Formula; Symmetry; observed; Theory; Mean atomic volume [Å³/atom]
W3S8O; Cmmm; -; r²SCAN+SOC; 26.3
Pt7Cu; Fm-3m; volume 14.77 Å³/atom (diffraction); r²SCAN; 14.9